Calculated properties

## Ti5HgS8 (C2/m, No. 12)
r2SCAN+rVV10 results
remark: the magnetic order is undecided
net magnetization: 0.0 Bohr magnetons per atom

## Cd4Te3S (R3m, No. 160)
hybrid DFT (HSE06) results
volume per atom: 33 Å^3/atom

## perovskite calcium titanium oxide (Pnma, No. 62)
HSE06, on the structure from r2SCANh results
electronic contribution to the relative permittivity at the HSE06 level: 5.04
expt.: electronic permittivity = 6 (300 K)

## bismuth oxytelluride (Bi2O2Te) (I4/mmm, No. 139), (116) facet
DFT (r2SCAN) results
E_surf: 0.4 J m⁻²

## ScSeS (P-1, No. 2)
hybrid DFT (HSE06) results
calculated Eg^dir: 1.86 eV
calculated band gap including spin-orbit coupling: 1.79 eV

## MgCu2SiSe2S2 (C2, No. 5), (100) facet
r2SCAN+rVV10 results
remark: may be polar
E_surf: 1.2 J m⁻²

## strontium orthoplumbate (Sr2PbO4) (Pbam, No. 55), temperature: 300, mass of: Pb, mass: 53.0
Boltzmann equation in r2SCAN, with Pb's mass set to 53 results
average lattice thermal conductivity at 300 K (BTE, r2SCAN) with the atomic mass of one element changed: 7.18 W m⁻¹ K⁻¹
phonon thermal conductivity κph in the highest-κ direction at 300 K, from the Boltzmann equation with r2SCAN and a modified mass for one element: 9.36 W m⁻¹ K⁻¹
r2SCAN BTE phonon thermal conductivity κph in the direction of poorest heat conduction at 300 K, with one element assigned a different mass: 6.08 W m⁻¹ K⁻¹
κL,max/κL,min at 300 K (r²SCAN, BTE, mass of one element modified): 1.54
r2SCAN BTE isotope-pure κph at T = 300 K, averaged over directions, with one element assigned a different mass: 7.20 W m⁻¹ K⁻¹
mean phonon Γ/ω at 300 K (r2SCAN BTE, atomic mass of one species altered): 2.43 %

## Ga2GeS (I-42d, No. 122)
hybrid DFT (HSE06) results
volume per atom: 22 Å^3/atom

## rocksalt lanthanum monoselenide (Fm-3m, No. 225)
phonons alone in r2SCAN, at 300 K results
mean free path of conduction electrons at 300 K with the r2SCAN meta-GGA: 5.8 nm

## TiSi2O6 (C2/c)
DFT (r2SCAN) results
volume per atom: 12 Å^3/atom

## AgMg3 (P63/mmc, No. 194)
DFT (r2SCAN) results
volume per atom: 20 Å^3/atom

## CuLaTeS (P21/c, No. 14)
AMSET without the carriers' screening of phonons (r2SCAN's bands fitted to HSE06's, with spin-orbit coupling) results
relative contribution of polar optical phonons to hole scattering in the pure crystal at 600 K: 99 %
AMSET peak σS² along the most favorable axis divided by σS² along the least favorable axis at equal p-type doping and 600 K: 1.7
maximum p-type power factor along the best axis at 600 K from AMSET: 10.9 μW/(cm K²)
AMSET-predicted p-type electrical conductivity at a carrier density of 10¹⁹ cm⁻³ and T = 600 K: 31 S/cm
AMSET-calculated mobility at 600 K for a hole concentration of 10¹⁹ cm⁻³: 19 cm²/(V s)

## wurtzite-derived zinc silicon nitride
AMSET (on HSE06's bands) results
μn (photodiode): 336.7 cm²/(V s)
photodiode hole mobility μh: 46.1 cm²/(V s)

## Nd5AsSe4 (Immm, No. 71), (010) facet
DFT (r2SCAN) results
electron work function: 2.6 eV

## Fe3Ge2 (R-3m, No. 166), (10-11) facet
DFT (r2SCAN) results
E_surf: 1.4 J m⁻²

## Al9Cu3Na (C2/m, No. 12)
DFT (r2SCAN) results
volume per atom: 16 Å^3/atom

## Al2BaTe4 (P4/nbm, No. 125), (100) facet
r2SCAN+rVV10 results
valence band maximum below the vacuum level: 5.8 eV

## In2Te2S (Imm2, No. 44)
DFT (r2SCAN) results
electronic contribution to the dielectric constant from r2SCAN: 7.38

## Cd2MgTe3 (Cc, No. 9)
HSEsol results
static dielectric constant: 9

## ZnPdLaSi2 (I-4m2, No. 119)
DFT (r2SCAN) results
B0: 113 GPa

## Co2MnGe (Fm-3m), (331) surface
DFT (r2SCAN) results
electron work function: 4.3 eV

## K2TeOF4 (C2/c, No. 15)
r2SCAN+rVV10 results
net magnetization: 0.0 Bohr magnetons per atom

## BZO (BaZrO3) (I4/mcm, No. 140)
hybrid DFT (HSE06) results
calculated E_gap: 4.7 eV
expt.: BaZrO3 (Pm-3m): band gap = 5.02 eV (powder, diffuse reflectance)

## Sr2SiS4 (P21/m, No. 11)
r2SCAN+rVV10 results
volume per atom: 24 Å^3/atom